[HSE06] In3GaP4 (space group Pmn2_1): computed smallest direct gap = 1.66 eV; vs measured: In0.75Ga0.25P (P63mc): band gap = 1.6 eV (nanostructure, 10 K, photoluminescence assigned to band-to-band emission)
[r2SCAN+U+rVV10] CdCrF5 (space group Immm): magnetic moment = 0.00 μB per atom